Compound; Symmetry; Case; Theory; Calculated band gap [eV]; experiment
CsCdBrCl₂; P4/mmm, #123; -; HSE06@PBE; 2.4; -
PtPdNi₂(112̄0) slab; R3̄m, #166; thickness t = 5.3 Å; HSE06; 0.0; -
ordered MoSe₁.₅Te₀.₂₅S₀.₂₅; P1, #1; -; HSE06+D3(BJ); 0.0; -
Rb₂SiH₅F(100) slab; I4mm, #107; thickness t = 8.6 Å; HSE06; 3.6; -
Ti₃VC₃(001) slab; Cmcm, #63; thickness t = 10.8 Å; HSE06; 0.0; -
Cu₂Al₄AsPSe₄; C222, #21; -; vdW-DF-C09; 0.9; -
Heusler ZrNi₂Ga; -; -; PBEsol; 0.0; band gap = 0 eV (a metal, no gap)
Y2ZrZn3; P-3m1; (10-10) surface, 16.8 Å film; PBEsol; 0.0; -